Ga2TeSe [R3m] by PBEsol+D3(BJ) => computed lowest direct bandgap 0.176 eV; vs experiment: GaTe0.5Se0.5 (alloy, monoclinic, C2/m): band gap 1.8 eV (nanostructure, photoluminescence)
FeNiBi2 [Cmmm, #65], -1.2% uniaxial strain parallel to [100] by PBEsol => net magnetic moment μ 0.62 μB/atom
Co6TiSiGe5 [P6mm], +1.5% uniaxial strain along [0001] by PBEsol => mean ε_trans -0.417 %
CsTmCrO4 [Imm2, #44] by PBE+U => cell length a 6.220 Å, b lattice parameter 9.623 Å, lattice parameter c 10.49 Å
rock-salt LaSb [Fm-3m, #225], +2% equibiaxial strain in (001) by rSCAN (remark: doubtful) => average DOS within approximately ±0.2 eV of the Fermi level 0.071 states/eV per atom
GeSi7 [I-42m, #121], -1.5% equibiaxial strain in (001) by PBE => volume 20.5 Å3/atom
cubic BaTiO3 [Pm-3m], +2.4% shear strain between [001] and [110] by PBE => average nearest-neighbor distance ⟨d_NN⟩ 2.173 Å, minimum first-shell distance around Ti 2.011 Å, longest Ti–neighbour distance in the first coordination sphere 2.011 Å
wurtzite InN, at a pressure of 4.5 GPa by PBE+D3(BJ) (remark: without LO-TO splitting) => highest Γ-point phonon frequency 580 cm-1; vs experiment: InN (F-43m): highest zone-centre phonon 457 cm⁻¹ (film, Raman scattering)
Na4Eu2SnP4 [Cc, #9] by PBE+U => net magnetic moment μ 1.27 μB/atom
LiTaO3 [R-3c, #167] by PBEsol => formation energy -2.78 eV per atom; vs experiment: LiTaO3 (hexagonal, R3c): formation enthalpy -1419.2 kJ/mol (298 K)
TiCl4 [P2/c] by vdW-DF-cx (remark: doubtful) => average electron effective mass 3.66 m0
HfZrO4 [P-4m2, #115], +1.2% equibiaxial strain in (001) by HSE06@PBE => computed E_gap 6.07 eV
Sc2V2NiCu [P4/mmm] by BLYP => average DOS within approximately ±0.2 eV of the Fermi level 0.909 states/eV per atom
Pb2HfTaO6 [P4/mmm, #123] by SevenNet-0 (machine-learned potential) => volume 14.0 Å3/atom
wurtzite CdTe [P63mc] by PET-OMat-S+D3(BJ) (machine-learned potential) => frequency of the lowest Γ-point optical mode (negative values denote imaginary frequencies) 25.08 cm-1
Al3As2Sb [P3m1, #156] by LDA (VWN) => average electron effective mass 0.09 m0
Cd2ZnTe3 [Imm2, #44], +1.5% uniaxial strain parallel to [001] by PBEsol => energy relative to the unstrained structure 0.671 meV per atom, uniaxial stress (+ tensile, − compressive) 0.459 GPa
Li2ZrWO6 [R3, #146] by PBE (remark: doubtful) => directionally averaged hole effective mass (harmonic mean) 2.213 m0
β-Zr by AM05 => average DOS within approximately ±0.2 eV of the Fermi level 1.768 states/eV per atom, mean magnitude of the group velocity on the Fermi surface 3.856 10⁵ m/s
Zr4S5Se3, sheet by MS2 => electron affinity χ 5.24 eV
CsGaO2 [P4/mmm, #123] by LDA => average DOS within approximately ±0.2 eV of the Fermi level 0.222 states/eV per atom, mean magnitude of the group velocity on the Fermi surface 3.125 10⁵ m/s
MgZnTe2 [P3m1], +4.5% biaxial strain in the (11-20) plane by PBEsol (remark: doubtful) => ε_∞ (isotropic average) 7.457, long-wavelength index of refraction (isotropic average) 2.731
Ge3Si11 [R3m, #160], -1% uniaxial strain parallel to [0001] by revTPSS => volume 20.6 Å3/atom
beta′-TaRu, +1% equibiaxial strain in (110) by PBE => volume 16.2 Å3/atom; vs experiment: unstrained TaRu (P4/mmm): volume 15.79 Å³/atom (diffraction)
HfTaMoC3 [P-3m1, #164], -1.5% uniaxial strain parallel to [11-20] by r2SCAN => mean ε_trans 0.358 %
W2Mo2S7Te [P3m1, #156], +1.5% equibiaxial strain in (0001) by PBE+D3(BJ) (remark: doubtful: the gap is so narrow that the bands may be crossed or inverted) => computed lowest direct bandgap 0.919 eV
CrVMoN3 [P3m1, #156], at a pressure of 4.5 GPa by PBE (remark: doubtful) => cell length a 2.937 Å, lattice parameter c 7.348 Å, D_calc 7.290 g/cm³, average nearest-neighbor distance ⟨d_NN⟩ 2.062 Å, ⟨d_NN⟩ (Cr site, 6-fold coordination) 2.047 Å
NiCrF5 [C2/c, #15] by PBE+U => cell length a 7.404 Å, b lattice parameter 7.510 Å, lattice parameter c 7.243 Å, conventional-cell β 119.7 degrees
MnZn2O3 [Cm, #8], at the lattice parameters of CoZn2O3 by LDA => net magnetic moment μ 0.00 μB/atom
ZrNbCN [P4/mmm, #123], -0.5% uniaxial strain parallel to [001] by r2SCAN => frequency of the lowest Γ-point optical mode (negative values denote imaginary frequencies) 197.4 cm-1
SiGe7 [P-43m, #215], -2% equibiaxial strain in (110) by Tersoff (force field) => frequency of the lowest Γ-point optical mode (negative values denote imaginary frequencies) 155.3 cm-1
wurtzite LiCl, applied [0001]–[11-20] shear of +1.5% by PET-MAD-S 1.6 (machine-learned potential) => frequency of the lowest Γ-point optical mode (negative values denote imaginary frequencies) 67.62 cm-1